Calculations on La4As2O3S6 [Iba2] with HSE06 yield an ε_inf of 5.05, a refractive index of 2.25, a birefringence δ of 0.100, a normal-incidence reflectivity from ε∞ of 0.147 and a high-frequency polarizability α∞ of 47.0 Å³ per formula unit.

Calculations on Ba2Cu2ZrS5 [C2/m] (300 K) with r2SCAN yield a 3rd-order/2nd-order force ratio in percent for thermal displacements with classical statistics of 22, a percent 4-phonon contribution to τ⁻¹ of heat-carrying phonons of 13 and a percentage of lattice thermal conductivity from wave-like tunnelling of 10.

With r2SCAN+rVV10, we obtain for CaBiSe2F [P4/nmm] (300 K) a 50% quantile of the κL-weighted phonon frequency distribution of 54 cm⁻¹ and a 90% quantile of the κL-weighted phonon frequency distribution of 146 cm⁻¹.

Calculations on ZnIrF6 [R-3] with r2SCAN and HSE06 yield a highest polar longitudinal optical phonon frequency of 651 cm⁻¹.

With r2SCAN, we obtain for L12 Ni3Pt [Pm-3m] a saturation magnetisation μ_0M_s of 0.70 T and a spin polarisation P(EF) of -76 %. When it is measured, the saturation moment per atom is 0.38 μB (Cu3Au type (L1_2), ordered, annealed, ordered; extrapolated to 0 K).

Calculations on Ho3GaS6 [Cmc21] (300 K) with r2SCAN yield a median mean free path of heat-carrying phonons of 65 nm, a median vg (heat carriers) of 2.3 km/s and a median τ of heat-carrying phonons of 26 ps.

With r2SCAN, we obtain for Ag2Ta4O11 [R-3c] a vibrational free energy at 50 K of 62 meV atom⁻¹, a vibrational free energy at 100 K of 59 meV atom⁻¹, a vibrational free energy at 200 K of 46 meV atom⁻¹, a vibrational free energy at 298 K of 25 meV atom⁻¹, a vibrational free energy at 600 K of -75 meV atom⁻¹ and a vibrational free energy at 1000 K of -263 meV atom⁻¹.

Calculations on V8C7 [P4332] (600 K) with r2SCAN yield a 3rd-order/2nd-order force ratio in percent for thermal displacements with classical statistics of 16 and a percent 4-phonon contribution to τ⁻¹ of heat-carrying phonons of 4.

With r2SCAN, we obtain for CaScPt2 [P4/mmm] an electron-phonon coupling strength of 0.23, a relative contribution of the three lowest phonon branches to λ of 45 %, a superconducting transition temperature of 0.00 K, an anisotropic superconducting transition temperature of 0.00 K, an electronic specific heat coefficient γ including electron-phonon enhancement of 5.1 mJ/(K² mol of formula units) and an electronic density of states N(EF) for both spin directions of 0.44 per eV per atom.

Calculations on YNiGe2 [Cmcm] with r2SCAN yield a ρ(300 K) of 26.0 uOhm cm.

Calculations on holes in MgSb4Se7 [C2/m] with HSE06 with spin–orbit coupling yield a Seebeck coefficient (1e+18 cm⁻³ doping, 300 K) of 401 μV K⁻¹, a Seebeck coefficient (1e+19 cm⁻³ doping, 300 K) of 245 μV K⁻¹, a Seebeck coefficient (1e+20 cm⁻³ doping, 300 K) of 166 μV K⁻¹ and a Seebeck coefficient (1e+21 cm⁻³ doping, 300 K) of 60 μV K⁻¹.

Calculations on CsTi2Cl7 [P2/c] with r2SCAN+U+rVV10 yield an atomic volume of 25.9 Å3/atom. Measurements on it find a volume of 26.16 Å³/atom (diffraction).